First-principles data

Q: What does GGA-PBEsol give for monoclinic AlGaSe3 [Cc, #9]?
A: The hole effective mass mh* harmonically averaged over directions is 1.145 m_e.

Task: estimate the GGA-PBE result for Sr4Hf3ZrO12 [P4/m] (remark: doubtful).
Answer: hole effective mass mh* harmonically averaged over directions 2.507 m_e

Task: estimate the GGA-PBEsol result for trigonal Cd3Mg2SSe5Zn [P3m1, #156].
Answer: hole effective mass mh* harmonically averaged over directions 0.307 m_e

Q: What does SCAN give for rhombohedral ordered K0.5Na0.5Pd2O3 [R3m, #160] (remark: doubtful)?
A: The hole effective mass mh* harmonically averaged over directions is 1.132 m_e.

Q: What does r2SCAN+rVV10 give for orthorhombic ordered In0.25Ga0.5Al0.25Sb [Ima2, #46]?
A: The hole effective mass mh* harmonically averaged over directions is 0.094 m_e.

Experiment gives MoS2 (2H, P63/mmc) a hole mass of 0.8 m_e (in the basal plane, 20 K, ARPES).
Q: What does rev-vdW-DF2 give for rhombohedral molybdenum disulphide?
A: The hole effective mass mh* harmonically averaged over directions is 0.729 m_e.

Q: What does LDA give for AgGaBr4 [Cmcm] (remark: doubtful)?
A: The hole effective mass mh* harmonically averaged over directions is 1.772 m_e.

Task: estimate the PBE+D3(BJ) result for Ag8S3O [F-43m].
Answer: hole effective mass mh* harmonically averaged over directions 0.527 m_e

Q: What does LDA give for a two-dimensional crystal of α-tin monoselenide (2 layers) (remark: doubtful)?
A: The hole effective mass mh* harmonically averaged over directions is 0.185 m_e.

Task: estimate the LDA result for Mg2Cd2SSeTe2 [Pmm2].
Answer: hole effective mass mh* harmonically averaged over directions 0.269 m_e, G_Hill 15.24 GPa and Young's modulus (Voigt–Reuss–Hill average) 41.28 GPa

Q: What does GGA-PBEsol give for monoclinic Al6As3P2Sb [Cm, #8] (remark: doubtful)?
A: The hole effective mass mh* harmonically averaged over directions is 0.280 m_e.

Task: estimate the rev-vdW-DF2 result for a two-dimensional crystal of orthorhombic tin monoxide [Pmn21, #31] (3 layers).
Answer: hole effective mass mh* harmonically averaged over directions 2.323 m_e